Compound, Symmetry, expt., Functional, Remark, Result
hexagonal ordered Ta₀.₅Nb₀.₅N, "P6̄, hexagonal", -, PBE, -, density 10.88 g/cm³; mean distance to the nearest neighbour 2.088 Å; lattice constant a 5.230 Å; lattice constant c 5.834 Å; mean distance from the Nb site to its 6 nearest neighbours 2.177 Å
wurtzite InAs, "P6₃mc, hexagonal", "InAs (P63mc): highest zone-centre phonon 217.2 cm⁻¹ (nanostructure, 78 K, Raman scattering)", LDA, without LO-TO splitting, top optical phonon 218 cm-1